C22H12N6NiS4 (P-1): calculated and measured properties

Volume. Calculations give 11.77 Å³/atom with r2SCAN+rVV10. In the lab it is 12.11 Å³/atom (293 K, diffraction).